Within DFT-LDA, SnV₂O₆ (space group P3̄1m) (ferromagnetic (112̄0) planes stacked antiferromagnetically) is found to have a density of states within about 0.4 eV of the Fermi energy of 0.340 states/eV per atom and a maximum spin magnetic moment on a single atom of 0.000 μB.

Within BEEF-vdW, La2Cu2O5 (space group Pbam) is found to have a density of states within about 0.4 eV of the Fermi energy of 0.247 states/eV per atom.

ZrCuF₆ (space group P3̄) was studied in rev-vdW-DF2, where its density of states within about 0.4 eV of the Fermi energy equals 0.280 states/eV per atom, its DOS spin polarization near E_F equals -96.59 % and its maximum spin magnetic moment on a single atom equals 0.723 μB.

Within DFT-LDA, PtHfTe₄ (space group P1) is found to have a density of states within about 0.4 eV of the Fermi energy of 0.287 states/eV per atom.

Measurements on FePt (P4/mmm) find an ordered moment of 2.8 μB (for Fe, by neutron diffraction, on a bulk sample). L10 FePt (space group P4/mmm) ((001) biaxial strain, ε = +1.6%) was studied in DFT (PBEsol) (remark: not the ground state), where its density of states within about 0.4 eV of the Fermi energy equals 1.209 states/eV per atom, its maximum spin magnetic moment on a single atom equals 2.949 μB, its strain energy per atom equals 5.918 meV atom⁻¹ and its mean in-plane normal stress in the tension-positive convention equals 4.786 GPa.

Sb₄S₃ (space group R3̄m) ((0001) biaxial strain, ε = -1.5%) was studied in DFT-LDA, where its density of states within about 0.4 eV of the Fermi energy equals 0.119 states/eV per atom.

Within AM05, W₃Ti₅C₂N₂ (space group C2) is found to have a density of states within about 0.4 eV of the Fermi energy of 0.601 states/eV per atom.

Ga₃AgPtPd₃La₂ (space group Cm) ((001) biaxial strain, ε = -3%) was studied in N12, where its density of states within about 0.4 eV of the Fermi energy equals 0.503 states/eV per atom.

Experiment gives Sn2Fe (C16 (CuAl2 type), I4/mcm) an ordered moment of 1.64 μB (for Fe, 5 K). Sn₂Fe (space group Fmmm) was studied in BEEF-vdW, where its density of states within about 0.4 eV of the Fermi energy equals 0.498 states/eV per atom and its maximum spin magnetic moment on a single atom equals 1.740 μB.

Within r2SCAN meta-GGA, FeCo15Ni4 (space group P4/mmm) is found to have a density of states within about 0.4 eV of the Fermi energy of 0.866 states/eV per atom, a DOS spin polarization near E_F of -69.01 % and a maximum spin magnetic moment on a single atom of 2.963 μB.

Within SCAN+rVV10, Ta3WCo8 (space group R3m) (spins ferromagnetic) is found to have a density of states within about 0.4 eV of the Fermi energy of 1.049 states/eV per atom, a DOS spin polarization near E_F of -8.79 % and a maximum spin magnetic moment on a single atom of 1.493 μB.

Within HSE06 hybrid DFT, PdUSb₂ (space group P4/nmm) ((001) biaxial strain, ε = +3%) (remark: doubtful: the cells may be in different spin or electronic states, so their differences needn't come from the stated change) is found to have a density of states within about 0.4 eV of the Fermi energy of 0.458 states/eV per atom and a maximum spin magnetic moment on a single atom of 2.423 μB.

Bi₃Sn₂Au₆Sb (space group Amm2) was studied in HSE12, where its density of states within about 0.4 eV of the Fermi energy equals 0.358 states/eV per atom.

Within BEEF-vdW, Bi₂AlLa (space group P6/mmm) (remark: doubtful) is found to have a density of states within about 0.4 eV of the Fermi energy of 0.306 states/eV per atom.

In₈La₂SrBa₅ (space group I4/mmm) ((100) biaxial strain, ε = +1%) was studied in vdW-DF, where its density of states within about 0.4 eV of the Fermi energy equals 0.730 states/eV per atom.

Within optB86b-vdW, Co₄Nb₃Ge₄ (space group Immm) (in the unit cell of Hf₃Co₄Ge₄) is found to have a density of states within about 0.4 eV of the Fermi energy of 0.780 states/eV per atom.

VS₂ (space group Fd3̄m) was studied in DFT (PBEsol), where its density of states within about 0.4 eV of the Fermi energy equals 0.643 states/eV per atom, its DOS spin polarization near E_F equals 3.60 % and its maximum spin magnetic moment on a single atom equals 0.195 μB.

Within MS-B86bl, Pd₈CeLa₃Cd₄ (space group R3̄m) is found to have a density of states within about 0.4 eV of the Fermi energy of 1.242 states/eV per atom.

TaMnSe5 (space group P21/m) (spins ferromagnetic) was studied in DFT-LDA, where its density of states within about 0.4 eV of the Fermi energy equals 0.487 states/eV per atom, its DOS spin polarization near E_F equals 0.54 % and its maximum spin magnetic moment on a single atom equals 3.286 μB.

Within DFT-LDA, PbInZn₄Si₂As₈ (space group Amm2) (+1% uniaxial strain parallel to [010]) is found to have a density of states within about 0.4 eV of the Fermi energy of 0.316 states/eV per atom.

Within BEEF-vdW, Hf3Co2Pt2Si5 (space group Pmm2) is found to have a density of states within about 0.4 eV of the Fermi energy of 0.481 states/eV per atom.

Within r2SCAN+rVV10, C₁₂H₁₂Br₂Cl₂AuN₂ (space group P1̄) is found to have a density of states within about 0.4 eV of the Fermi energy of 0.091 states/eV per atom.

Co₂Nb (space group P6₃/mmc) ((0001) biaxial strain, ε = -0.8%) was studied in DFT (PBEsol), where its density of states within about 0.4 eV of the Fermi energy equals 1.478 states/eV per atom, its DOS spin polarization near E_F equals -3.67 %, its maximum spin magnetic moment on a single atom equals 0.247 μB, its strain energy per atom equals 2.271 meV atom⁻¹ and its mean in-plane normal stress in the tension-positive convention equals -3.406 GPa.

Within HSE06 hybrid DFT, Hf4NbCrN6 (space group Amm2) is found to have a density of states within about 0.4 eV of the Fermi energy of 0.195 states/eV per atom, a DOS spin polarization near E_F of 5.38 % and a maximum spin magnetic moment on a single atom of 3.089 μB.